Formula & Symmetry & Case & experiment & Theory & Result \\
\hline
Hf3Br2Cl4 & P3m1 & - & - & optB88-vdW & calculated band gap E$_{g}$ 0.5 eV \\
Hf$_{2}$PbC & P6$_{3}$/mmc, no. 194 & - & - & OFR2 & average volume per atom 18 A^3/atom \\
VSiSe & P4/nmm, no. 129 & - & - & RPA@r2SCAN & formation energy -0.5 eV per atom \\
NbVSe4 & Pm & - & - & rVV10 & bulk modulus B$_{0}$ 43 GPa \\
Co$_{4}$MgIn$_{3}$ & P4/mmm, no. 123 & - & - & PET-OMat-S (machine-learned potential) & average volume per atom 15 A^3/atom \\
La$_{3}$TiSb$_{5}$ & P6$_{3}$/mcm, no. 193 & - & a = 9.532 Å (295 K, powder X-ray diffraction) & DFT (PBEsol) & a-axis length 9.429 Å; c-axis lattice parameter 6.226 Å; ρ$_{calc}$ 7.436 g/cm^3; average nearest-neighbor distance 3.012 Å \\
SrAgO$_{2}$ & P4/mmm, no. 123 & - & - & DFT (PBEsol) & formation energy -1.6 eV per atom \\
MgPb$_{4}$SSe$_{4}$ & I4/m, no. 87 & +1% biaxial strain parallel to (001) & - & PET-OMAD-S (machine-learned potential) & elastic strain energy 2.158 meV atom⁻¹; average in-plane stress (σ$_{xx}$ + σ$_{yy}$)/2 (tensile > 0) 1.266 GPa \\